Calculated properties

## B19 IrMo (space group Pmma), (110)-oriented surface, 5.9 Å film
PET-OMat-S (machine-learned potential) results
surface energy: 2.97 J/m²

## CoGe (space group Pm-3m)
AM05 results
magnetic moment: 0.32 μB per atom

## WCoIr (space group Imma)
rVV10 results
density of states within about 0.4 eV of the Fermi level: 1.248 states/eV per atom

## iron phosphorus trisulfide, V_P⁰ defect in a sheet, 30-atom cell
LDA results
ionization energy: 5.09 eV

## NiPtHf2Ge2 (space group P-4m2), Au_Ni defect, 1 in 4
PBEsol results
remark: doubtful: it includes the strain energy of another functional's geometry
substitution energy: 1.36 eV

## AlIn2NP2 (space group P3m1)
PBEsol results
remark: doubtful
elastic constant C44: 32.69 GPa
Poisson's ratio (Hill average): 0.349
Vickers hardness (empirical estimate): 4.398 GPa
longitudinal speed of sound in a polycrystal: 5.258 km/s
transverse speed of sound in a polycrystal: 2.530 km/s
elastic Debye temperature: 310.8 K

## TiZrNO (space group R3m), V_Zr⁰ defect, 28-atom cell
PBEsol results
density of states within about 0.4 eV of the Fermi level: 0.383 states/eV per atom

## GeSSe, Se_Ge⁰ defect in a sheet, under -1% of biaxial strain in its plane, 36-atom cell
HSE06 results
remark: doubtful
electron affinity: 5.57 eV

## Si3CSn2 (space group Imm2), (010)-oriented surface, 11.8 Å film
vdW-DF-cx results
remark: doubtful
density of states within about 0.2 eV of the Fermi level: 0.224 states/eV per atom

## AlGaO3 (space group R32)
GW (G0W0 from PBE) results
theoretical band gap: 6.33 eV
experimental value: AlGaO3 (alloy, R-3c): band gap = 6.45 eV (film, XPS energy-loss onset)

## ordered Cd0.5Zn0.5Te (space group R3m), (11-20)-oriented surface, 4.5 Å film
MACE-MPA-0 (machine-learned potential) results
surface energy: 0.14 J/m²

## zinc-blende Si0.5Ge0.5, (110)-oriented surface, 9.8 Å film, hydrogen-capped
HSE06@PBE results
electron affinity: 3.14 eV

## InSc2YN4 (space group P2/m)
HSE06 results
theoretical band gap: 1.87 eV

## Sn3Cd2ZnO6 (space group Cm)
PBE results
formation energy: -1.14 eV per atom

## RuCo (space group P4/mmm), Cu_Ru defect, 1 in 16
r2SCAN results
remark: doubtful: it includes the strain energy of another functional's geometry
substitution energy: 0.10 eV

## ordered Hf0.2Zr0.8 (space group P-6m2)
r2SCAN results
lattice constant a: 3.236 Å
lattice constant c: 25.65 Å